When Al4PSb3 (Pmm2) (+2% biaxial strain in the (001) plane) is calculated with DFT-PBE, the strain energy per atom is 5.954 meV per atom and the ⟨σ∥⟩ (tension positive) is 1.683 GPa.
We ran TPSS on WTaCN (Pmm2) (+2% biaxial strain in the (001) plane, other dimensions held) and found that its computed bandgap energy is 0.00 eV.
When YTaAg3Ga3 (P-4m2) (+1% biaxial strain in the (110) plane) is calculated with DFT-PBEsol, the average volume per atom is 18.1 Å3/atom.
When Ga2AlP2As (P3m1) is calculated with DFT-PBE (remark: doubtful), the total (electronic + ionic) dielectric constant is 12.9.
When Al2S3 (R-3c) (+3% biaxial strain in the (0001) plane) is calculated with DFT-PBE, the average volume per atom is 18.3 Å3/atom.
When Nb5TaN6 (C2/m) is calculated with DFT-PBEsol, the lattice parameter a is 16.06 Å, the b lattice parameter is 3.076 Å, the unit cell dimension c is 5.401 Å, the crystallographic density Dx is 9.595 g/cm³, the average nearest-neighbour interatomic distance is 2.157 Å and the cell angle beta (conventional cell) is 108.8 degrees.
When LaRu2Si2 (I4/mmm) is calculated with DFT-r2SCAN, the average volume per atom is 17.9 Å3/atom.
When GaFeCs2S4 (C2) (-3% biaxial strain in the (001) plane) is calculated with DFT (LDA) (remark: doubtful), the hole effective mass (harmonic mean over directions) is 2.843 m_0.
We ran SevenNet-0 (machine-learned potential) on Sr2ZrHfO6 (P4mm) and found that its K0 is 149 GPa.
We ran PET-OMat-S (machine-learned potential) on Zr5C3Si2 (R-3m) (remark: without LO-TO splitting) and found that its ω_max(Γ) is 590 cm^-1.
In experiments on VC (Fm-3m) at ambient pressure, the volume is 9.14 Å³/atom (diffraction). When cubic VC (at 3 GPa) is calculated with MACE-MPA-0 (machine-learned potential), the average volume per atom is 8.9 Å3/atom.
We ran DFT-r2SCAN on SnSiO4 (Pmmm) (at 10 GPa) and found that its computed bandgap energy is 3.07 eV.
We ran TPSS on PdCo2 (P4/mmm) and found that its net magnetic moment μ is 1.47 Bohr magnetons per atom.
When VCrO3F (Cmcm) is calculated with PBE+U, the lattice parameter a is 6.280 Å, the b lattice parameter is 6.692 Å and the unit cell dimension c is 12.28 Å.
We ran PET-MAD-S 1.6+D3(BJ) (machine-learned potential) on NaHS (P21/m) (+3.6% shear strain between [001] and [010]) (remark: without LO-TO splitting) and found that its ω_max(Γ) is 2619 cm^-1.
We ran GLLB-SC on Cd2Mg2P2BrCl (C2) (remark: doubtful) and found that its electron band mass is 0.49 m_0.